DFT results

AM05 run on HfWMo2N4 [C2/m] (remark: doubtful: it includes the strain energy of another functional's geometry) finished: formation energy per atom = -0.90 eV/atom
DFT-LDA run on PdPb2 [I4/mcm], (001) biaxial strain, ε = -0.5% finished: D(E) averaged from about 0.2 eV below to about 0.2 eV above EF = 0.505 states/eV per atom
DFT (PBE) run on IrSi [Pm-3m], on the lattice of CoSi finished: calculated electronic band gap = 0.00 eV
WC run on NbV [Pm-3m], on the lattice of NbW finished: calculated electronic band gap = 0.00 eV
PET-OMat-S (machine-learned potential) run on ZrCoSi2 [P4/mmm] finished: Hill-averaged shear modulus GH = 53.64 GPa, Young's modulus E in the Hill approximation = 141.8 GPa, elastic stiffness coefficient c11 = 184.4 GPa, elastic stiffness coefficient c12 = 113.0 GPa, elastic stiffness coefficient c13 = 94.94 GPa, elastic stiffness coefficient c33 = 219.0 GPa
MACE-MPA-0+D3(BJ) (machine-learned potential) run on hexagonal HgO finished: formation energy per atom = -0.46 eV/atom; vs lab value: formation enthalpy = -21.4 kcal/mol (hexagonal, 298 K)
PBE0 run on 3C-AlN, uniaxial strain ∥ [111]: +2.4%, transverse dimensions constant finished: calculated lowest direct bandgap = 6.118 eV; vs lab value: AlN (F-43m): smallest direct gap = 5.93 eV (film, spectroscopic ellipsometry)
DFT (PBEsol) run on Ge4Si [C2/m] finished: V/N = 22.3 Å³/atom
DFT-LDA run on Cs2AgSbCl6 double perovskite [Fm-3m], (110) biaxial strain, ε = +1% finished: calculated lowest direct bandgap = 2.103 eV
DFT (PBE) run on YTe [P63/mmc] finished: formation energy per atom = -1.33 eV/atom
DFT (PBEsol) run on MnZnS2 [Cm], (010) biaxial strain, ε = +0.75% finished: total magnetic moment per atom = 0.00 μ_B/atom
r2SCAN meta-GGA run on YCr3Co4O12 [Im-3] finished: total magnetic moment per atom = 0.45 μ_B/atom
DFT (PBEsol) run on Li5BiO [F-43m], at 4 GPa finished: conduction-band effective mass = 0.08 m_e
PBE+D3(BJ) run on ReNb3S4Se4 [P3m1] finished: D(E) averaged from about 0.4 eV below to about 0.4 eV above EF = 0.696 states/eV per atom
r2SCAN meta-GGA run on beta-Si3N4 finished: direction-averaged optical dielectric constant = 4.032, long-wavelength index of refraction (isotropic average) = 2.008, birefringence (ne − no) = 0.022; vs lab value: electronic permittivity = 4, refractive index = 2.05 (β, at 589 nm, least principal value)
MACE-MPA-0 (machine-learned potential) run on ZrHf2O6 [C222] finished: V/N = 25.5 Å³/atom